Calculated properties

compound & space group & system & expt. & theory & remark & result \\
\hline
Mn6AlGaC2 & Fm-3m & - & - & PBE & - & net moment 0.78 μB per atom \\
Nb2Mo2S5Se3 & - & 2D sheet & - & LDA & - & theoretical band gap 0.00 eV \\
Hf3GeO8 & Pmmm & - & - & r²SCAN+rVV10 & - & mean electron mass 0.37 electron masses \\
Bi & P4/nmm & - & - & PBEsol & - & density of states within about 0.2 eV of the Fermi level 0.563 states/eV per atom; energy relative to the C2/m structure 9.35 meV/atom \\
Sc2Ta2GaAs & F222 & under biaxial strain of +1.6% in the (010) plane, other dimensions fixed & - & PBE & - & mean distance to the nearest neighbour 2.763 Å; shortest distance from As to its first shell of neighbours 2.683 Å; longest distance from As to its first shell of neighbours 2.830 Å \\
Sn2SiGeO8 & Immm & biaxially strained by -2.25% in the (001) plane & - & PBE & - & hole mass (harmonic mean over directions) 1.383 m_e \\
HfTiTa2O8 & C222 & - & - & vdW-DF-cx & - & net moment 0.10 μB per atom \\
HfZr3O8 & I-42m & biaxially strained by -1.2% in the (001) plane & - & PBE & - & theoretical smallest direct gap 4.335 eV \\
Ag5InPO6 & P312 & - & - & PBEsol & - & density of states within about 0.4 eV of the Fermi level 0.158 states/eV per atom \\
Zr3CN & R3c & - & - & r2SCAN & - & theoretical band gap 0.00 eV \\
β1-trinickel silicide & - & under biaxial strain of +3.6% in the (111) plane, other dimensions fixed & - & PBE & without LO-TO splitting & top optical phonon 273 cm⁻¹ \\
Ga2AlAs3 & Cm & - & - & PBE & - & hole mass (harmonic mean over directions) 0.116 m_e \\
Al3InP4 & Amm2 & Imm2 ordering & - & MACE-MPA-0 (machine-learned potential) & - & energy relative to the P-43m order 10.83 meV/atom \\
NaScBi2As2 & Pmm2 & - & - & PBEsol & - & volume 25.1 Å³ per atom \\
Al5PAs2Sb2 & Imm2 & in the unit cell of Ga5PAs2Sb2 & - & PBE & - & hole mass (harmonic mean over directions) 0.309 m_e \\
InScAl2N4 & P3m1 & under 9 GPa pressure & - & PBE & - & volume 12.3 Å³ per atom \\
SnAl2SiO6 & P-6m2 & under 3 GPa pressure & - & PBE & - & lattice constant a 3.298 Å; lattice constant c 11.90 Å; density 4.396 g/cm³; mean distance to the nearest neighbour 1.921 Å; mean distance from the Sn site to its 3 nearest neighbours 1.904 Å \\
cubic trisodium bismuthide & - & - & - & PBE & without LO-TO splitting & top optical phonon 150 cm⁻¹ \\
CdI2 (cadmium diiodide) & - & 2D sheet, isotropic in-plane strain of +4% & - & PBEsol & - & lowest optical phonon at the zone centre (negative if imaginary) 50.58 cm⁻¹ \\
SrSi2 (strontium disilicide) & P-3m1 & - & - & PBE & without LO-TO splitting & top optical phonon 402 cm⁻¹ \\
SrCd2As2 & P-3m1 & - & - & PBE & - & energy of formation -0.64 eV per atom \\
VTe2 (vanadium(IV) telluride) & - & 2D sheet, isotropic in-plane strain of +2% & - & SevenNet-l3i5 (machine-learned potential) & - & energy relative to the unstrained cell 3.851 meV/atom; mean in-plane stress, positive in tension 0.739 N/m \\
Pb2InNbO6 (PIN) & Amm2 & - & - & MACE-MPA-0 (machine-learned potential) & - & lowest optical phonon at the zone centre (negative if imaginary) 44.84 cm⁻¹ \\
h-BN & P63/mmc & +1.5% biaxial strain in the (0001) plane & BN (hexagonal (h-BN), P63/mmc): smallest direct gap = 6.45 eV (film, doped, 300 K, photocurrent excitation spectroscopy) & RPBE & - & theoretical smallest direct gap 3.512 eV \\
LaSO & Cmce & +0.75% [100] uniaxial strain & - & PBEsol & - & lowest optical phonon at the zone centre (negative if imaginary) 51.29 cm⁻¹ \\
Ge2Sb2Te5 & Cm & +3% biaxial strain in the (001) plane & unstrained Ge2Sb2Te5 (trigonal, P-3m1): density = 6.441 g/cm³ (X-ray density) & PBEsol & - & lattice constant a 13.74 Å; lattice constant b 6.160 Å; lattice constant c 9.576 Å; density 6.074 g/cm³; mean distance to the nearest neighbour 2.854 Å; shortest distance from Ge to its first shell of neighbours 2.750 Å \\
Zn2Ge & Fd-3m & - & - & rev-vdW-DF2 & - & density of states within about 0.2 eV of the Fermi level 0.317 states/eV per atom \\
RbLaAl2Ge2 & Pmm2 & - & - & PET-MAD-S 1.6 (machine-learned potential) & - & volume 26.0 Å³ per atom \\
CoPd3Ni2 & C2/m & -1.5% [001] uniaxial strain & - & SevenNet-l3i5 (machine-learned potential) & - & energy relative to the unstrained cell 1.431 meV/atom; uniaxial stress, positive in tension -2.227 GPa \\
CSi2N4 & P21/m & +2% strain along [010], no Poisson relaxation & - & PBEsol & - & lowest optical phonon at the zone centre (negative if imaginary) -254.9 cm⁻¹ \\
SrTaNO2 & C2/m & - & - & r²SCAN+SOC & - & elastic Debye temperature 523.2 K \\
alpha-Si3N4 & P31c & -2.4% uniaxial strain along [11-20] & unstrained Si3N4 (P31c): optical gap = 5.6 eV (powder, diffuse reflectance edge) & HSE06@PBE & - & theoretical band gap 6.18 eV \\